Calculations on substitutional silver in hcp magnesium [P63/mmc] (1 in 36) with r²SCAN+D3(BJ) yield a density of states N(E) averaged over approximately EF ± 0.4 eV of 0.350 states/eV per atom.
Calculations on a two-dimensional structure of beta-technetium trichloride (2 layers) with r²SCAN+D3(BJ) yield an energy of cleavage of 0.25 J m⁻².
Calculations on MgPb3S3Se [P1] with HSE06 yield a calculated max. energy gap near EF of 1.295 eV and a calculated occupied-unoccupied gap of 1.295 eV.
With r²SCAN+SOC, we obtain for a Ga2Ag2Mg2Ba(10-11) slab [R-3m] (3.9 Å film) a density of states N(E) averaged over approximately EF ± 0.2 eV of 0.541 states/eV per atom.
With r²SCAN+D3(BJ), we obtain for a sheet of Pt3TeSe5 [R3] (1 layer) an E_f of -0.32 eV per atom.
Calculations on CoZrMg [Cmcm] with vdW-DF-cx yield an E_f of -0.21 eV per atom.
Calculations on a rubidium uranate(100) slab [I4/mmm] (8.7 Å film) with HSE06 yield a ⟨dNN⟩ of 2.252 angstrom, a vertical distance between the film's topmost and bottommost nuclei of 6.560 angstrom and a minimum interatomic distance of 1.853 angstrom.
With rVV10, we obtain for Ti2Hf3Se8Te2 [Cm] a K0 of 33 GPa.
With PBEsol, we obtain for a copper molybdate-III(010) slab (14.5 Å film) (remark: not the ground state) a spin polarisation in the vicinity of the Fermi level of -39.42 %.
With vdW-DF-cx, we obtain for a neutral magnesium vacancy in MgLiCl2Br [P21/m] (30-atom cell, from the pure elements) (remark: doubtful: it includes the strain energy of another functional's geometry) a formation energy of 6.99 eV.
Calculations on a neutral C vacancy (site 1 of 2) in Ge3C2 [I-4m2] (50-atom cell, Ge-rich) with HSE06 (remark: doubtful: it includes the strain energy of another functional's geometry) yield a formation energy of 3.57 eV.
With r2SCAN, we obtain for a nickel tantalate(100) slab [P42/mnm] (9.5 Å film) a maximum atom-resolved spin moment of 1.678 μB.
Calculations on NaAcPo2 [R-3m] with r2SCAN yield an orientationally averaged effective hole mass (harmonic average) of 0.525 m_e.
Calculations on a neutral lithium interstitial in MnLi2F5 [C2/c] (32-atom cell) with PBEsol (remark: doubtful: the moment doesn't fit the electron count, so bands are partly filled on this k-mesh) yield a total spin magnetic moment of the cell of 0.532 μB and a maximum atom-resolved spin moment of 3.964 μB.
Calculations on a Rh5Cr(10-10) slab [P-62m] (12.0 Å film) with optB88-vdW yield a work function Φ of 4.46 eV.
Calculations on a germanium atom occupying a gallium lattice site (site 1 of 3) in AlGa3P2Sb2 [R3m] (1 in 12) with r2SCAN yield a unit-cell parameter a of 4.132 angstrom, a c of 40.19 angstrom, a ⟨dNN⟩ (dopant site, 4-fold coordination) of 2.563 angstrom and a ΔV/V (per-atom volumes) of 0.753 %.
With rev-vdW-DF2, we obtain for a two-dimensional structure of platinum disulfide [P63mc] (2 layers) (remark: doubtful) an electron affinity of 5.01 eV.
Calculations on Ge3Si [P3m1] with r²SCAN+rVV10 yield a calculated max. energy gap near EF of 0.343 eV and a calculated occupied-unoccupied gap of 0.343 eV.
With rVV10, we obtain for a two-dimensional structure of HMnCl3 [P-1] (1 layer) (remark: not the ground state) a magnetization M of 1.00 μB/atom.
With WC, we obtain for a neutral phosphorus vacancy (site 4 of 4) in Ga6InP7 [Imm2] (28-atom cell) a calculated max. energy gap near EF of 0.746 eV and a calculated occupied-unoccupied gap of 0.000 eV.
With PBEsol+DMFT, we obtain for Ni3Cs2S4 [P63/mmc] a largest long-lived d-shell local moment in the paramagnetic state of 0.000 μB and a maximum equal-time d-shell moment of 0.957 μB.
With PET-OMAD-S (machine-learned potential), we obtain for a neutral Au vacancy (next to 2 Ag and 10 Au) in Au7Ag2 [P-31m] (27-atom cell, Au-rich) a formation energy of 0.67 eV.
With PBEsol, we obtain for Ag substituting for Sr in SrSnO3 [R-3c] (12.5% Ag) (remark: doubtful: the moment doesn't fit the electron count, so bands are partly filled on this k-mesh) a calculated max. energy gap near EF of 1.762 eV and a calculated occupied-unoccupied gap of 0.000 eV. Measurements on undoped SrSnO3 (Pnma) find a band gap of 4.1 eV.
With PBEsol0, we obtain for Ga7As5Sb2 [P1] a calculated max. energy gap near EF of 1.364 eV and a calculated occupied-unoccupied gap of 1.364 eV.